Calculated properties

Al3B3N4As2 in Cm / PET-OMAD-S (machine-learned potential) (remark: without LO-TO splitting) / highest zone-center phonon frequency: 1357 cm⁻¹
rhombohedral V2MnCoBi2 in No. 160 / r2SCAN meta-GGA (remark: without LO-TO splitting) / highest zone-center phonon frequency: 300 cm⁻¹
monoclinic AuBiP2O7 in No. 5 / MACE-MPA-0 (machine-learned potential) (remark: without LO-TO splitting) / highest zone-center phonon frequency: 1019 cm⁻¹
monoclinic magnesium metasilicate in No. 8 / DFT (PBEsol) (remark: without LO-TO splitting) / highest zone-center phonon frequency: 949 cm⁻¹ [experiment: MgSiO3 (R-3): highest zone-centre phonon = 802 cm⁻¹ (powder, 293 K, Raman spectroscopy)]
1T-SnSe2 in P-3m1, -1% biaxial strain in the (0001) plane / PBE+D3(BJ) (remark: without LO-TO splitting) / highest zone-center phonon frequency: 247 cm⁻¹
trigonal SnGe3 in No. 156 / DFT-LDA (remark: without LO-TO splitting) / highest zone-center phonon frequency: 281 cm⁻¹
trigonal W4Se7Te in No. 156 / PBE+D3(BJ) (remark: without LO-TO splitting) / highest zone-center phonon frequency: 303 cm⁻¹
wurtzite zinc monoxide in No. 186 / DFT (PBE) (remark: without LO-TO splitting) / highest zone-center phonon frequency: 516 cm⁻¹ [experiment: highest zone-centre phonon = 551.7 cm⁻¹ (single crystal, 10 K, inelastic neutron scattering)]
tetragonal IrPtAl2 in No. 123 / MACE-MPA-0 (machine-learned potential) (remark: without LO-TO splitting) / highest zone-center phonon frequency: 352 cm⁻¹
B2 MgSc in Pm-3m, on the lattice of MgLu / r2SCAN meta-GGA (remark: without LO-TO splitting) / highest zone-center phonon frequency: 236 cm⁻¹
orthorhombic Mn3Fe5 in No. 35 / MEAM (force field) (remark: without LO-TO splitting) / highest zone-center phonon frequency: 270 cm⁻¹
α-trisilicon tetranitride / DFT (PBEsol) (remark: without LO-TO splitting) / highest zone-center phonon frequency: 1013 cm⁻¹ [experiment: highest zone-centre phonon = 1034 cm⁻¹ (powder, Raman spectroscopy at room temperature)]
Cd2SeTe in P-4m2 / Stillinger-Weber (force field) (remark: without LO-TO splitting) / highest zone-center phonon frequency: 242 cm⁻¹
trigonal LiPO2 in No. 156 / PBE+D3(BJ) (remark: without LO-TO splitting) / highest zone-center phonon frequency: 962 cm⁻¹
cubic zirconium nitride fluoride in No. 216 / PET-MAD-S 1.6+D3(BJ) (machine-learned potential) (remark: without LO-TO splitting) / highest zone-center phonon frequency: 544 cm⁻¹
RbMgBO3 in P63/mmc / DFT (PBEsol) (remark: without LO-TO splitting) / highest zone-center phonon frequency: 1130 cm⁻¹